{"compound": "Er₂NiTe₂", "space_group": "P4̄m2, No. 115", "method": "DFT (r2SCAN)", "volumetric mass density [g cm⁻³]": 9.21, "energy above the convex hull of competing phases [meV per atom]": 212, "D(E_F) [per eV per atom]": 0.43}
{"compound": "ScMg₃", "space_group": "P3̄m1, No. 164", "method": "DFT (r2SCAN)", "volumetric mass density [g cm⁻³]": 2.09, "energy above the convex hull of competing phases [meV per atom]": 33, "cohesion energy [eV per atom]": 2.29, "D(E_F) [per eV per atom]": 0.53}
{"compound": "Li2CaO2", "space_group": "P-3m1", "method": "BEEF-vdW", "calculated bandgap energy [eV]": 4.8}
{"compound": "Mg₈Os₃SiH₁₈", "space_group": "Cmmm, No. 65", "method": "DFT (r2SCAN)", "atomic volume [Å^3/atom]": 9}
{"compound": "L12 TiPt₃", "space_group": "Pm3̄m, No. 221", "method": "DFT-PBEsol", "calculated bandgap energy [eV]": 0.0}
{"compound": "Dy₃Ag₄Ge₄", "space_group": "Immm, No. 71", "system": "(011) facet", "method": "DFT (r2SCAN)", "E_vac − E_F [eV]": 3.8}
{"compound": "ordered CsSe₀.₅S₀.₅", "space_group": "Pmc2₁, No. 26", "method": "r2SCAN+rVV10", "volumetric mass density [g cm⁻³]": 4.40, "cohesion energy [eV per atom]": 2.98}
{"compound": "VMo₂S₄", "space_group": "C2/m, No. 12", "method": "DFT (r2SCAN)", "magnetic moment per atom [Bohr magnetons per atom]": 0.0}
{"compound": "Se in a 8 µm thick Si layer doped to 3 × 10¹⁴ cm⁻³", "method": "VASP (PBE, full mesh)", "first level above the VBM [eV]": 0.382, "last defect level's depth below E_c [eV]": 0.433, "decimal logarithm of the dark-current density J_d [A/cm²]": -16.4}
{"compound": "Os₃Pt on Os(0001) at 150 °C and 100 Pa", "method": "RPBE", "remark": "counted from water less hydrogen", "ΔE(O*) [eV]": -0.20}
{"compound": "KCl₃", "space_group": "Pa3̄, No. 205", "method": "DD-r2SCANH", "bandgap difference (lowest direct − fundamental, DD-r2SCANH) [eV]": 0.03}
{"compound": "GaAs with Be impurities at 10^18.45 cm⁻³, grown at 600 °C under conditions corresponding to 1 on a scale from anion-poor (0) to anion-rich (1)", "method": "VASP (PBEsol with hybrid band edges)", "remark": "in holes, at the solubility limit", "log10 of the doping limit per cubic centimeter": 19.28}
{"compound": "TaPt₅Si", "space_group": "P4/nmm, No. 129", "method": "DFT (r2SCAN)", "magnetic moment per atom [Bohr magnetons per atom]": 0.0}
{"compound": "Bi₂CuFeO₆", "space_group": "R3, No. 146", "method": "DFT (r2SCAN)", "volumetric mass density [g cm⁻³]": 8.76, "energy above the convex hull of competing phases [meV per atom]": 26, "cohesion energy [eV per atom]": 4.23}
{"compound": "mercury in Ga₁₇In₁₉N₃₆ of thickness 4 nm", "method": "VASP (HSE06 on PBE+U geometries)", "defect level above the VBM [eV]": 0.7387, "log10(τ_SRH) [s]": -7.66}
{"compound": "Ti₂Ta₂Hg₂C₃", "space_group": "P3̄m1, No. 164", "method": "r2SCAN+rVV10", "volumetric mass density [g cm⁻³]": 12.08, "energy above the convex hull of competing phases [meV per atom]": 30, "cohesion energy [eV per atom]": 6.37, "D(E_F) [per eV per atom]": 0.34}
{"compound": "SrRu2Ge2", "space_group": "I4/mmm", "system": "(001) surface", "method": "DFT-PBE", "E_vac − E_F [eV]": 2.0}
{"compound": "LaBSe₃", "space_group": "P2₁/c, No. 14", "method": "r2SCAN+rVV10", "magnetic moment per atom [Bohr magnetons per atom]": 0.0}
{"compound": "AcRu₂Si₂", "space_group": "I4/mmm, No. 139", "system": "(001) facet", "method": "DFT-PBE", "γ_surf [J/m²]": 1.2}
{"compound": "ordered UNI₀.₅Cl₀.₅", "space_group": "P4mm, No. 99", "method": "r2SCAN+rVV10", "formation energy per atom [eV per atom]": -1.8}
{"compound": "NdNiGe", "space_group": "Pnma, No. 62", "method": "DFT (r2SCAN)", "atomic volume [Å^3/atom]": 19}
{"compound": "Cu2ZnSiS4", "space_group": "Pnma", "measured": "Cu2ZnSiS4 (wurtz-stannite, Pmn21): band gap = 2.97 eV (300 K, indirect)", "method": "hybrid DFT (HSE06)", "calculated bandgap energy [eV]": 2.6}
{"compound": "Rb₂BeSiO₄", "space_group": "F4̄3m, No. 216", "method": "DFT (r2SCAN)", "hole self-trapping energy [eV]": 0.54, "self-trapped hole level depth [eV]": 1.44}
{"compound": "AlOCl", "space_group": "Pmmn, No. 59", "measured": "volume = 16.71 Å³/atom (diffraction)", "method": "r2SCAN+rVV10", "atomic volume [Å^3/atom]": 15}
{"compound": "βII-Li₂ZnSiO₄", "method": "DD-r2SCANH with spin-orbit coupling", "bandgap difference (lowest direct − fundamental, DD-r2SCANH) [eV]": 0.04}
{"compound": "CsBaScGe₂O₇", "space_group": "P2₁/m, No. 11", "method": "DFT (r2SCAN)", "formation energy per atom [eV per atom]": -2.6}
{"compound": "BaZnBr₄", "space_group": "Pnna, No. 52", "method": "a hybrid's calculation of manganese's light (HSE06 ΔSCF on r2SCAN+U's structure, scaled to measurement)", "E_em(Mn²⁺) [eV]": 2.27}
{"compound": "Ir/Ni2/Co2/Ir1/Au1 at −1% strain", "method": "DFT-PBEsol", "strain energy per unit area of the magnetic layer and its cap [J/m²]": 2.49}
{"compound": "Ce₂NiCu", "space_group": "Fm3̄m, No. 225", "method": "DFT (r2SCAN)", "formation energy per atom [eV per atom]": -0.1}
{"compound": "Ti₄Nb₃Al₉", "space_group": "P4/mmm, No. 123", "method": "DFT (r2SCAN)", "volumetric mass density [g cm⁻³]": 4.57, "energy above the convex hull of competing phases [meV per atom]": 48, "cohesion energy [eV per atom]": 4.80, "D(E_F) [per eV per atom]": 0.60}
{"compound": "SnS doped to 10^19.9 cm⁻³ with sodium, grown at 700 °C in 10^−2.5 bar of hydrogen with the anion chemical potential a fraction 1 of the way from the anion-poor to the anion-rich limit, and subsequently annealed at 275 °C", "method": "VASP (PBEsol)", "remark": "hydrogen from H2 or its compound with the anion, whichever gives it the lower chemical potential; in holes, at the solubility limit", "log10 of the doping limit per cubic centimeter": 20.74}
{"compound": "K₂PtBr₄", "space_group": "P4/mmm, No. 123", "method": "hybrid DFT (HSE06)", "calculated bandgap energy [eV]": 2.8}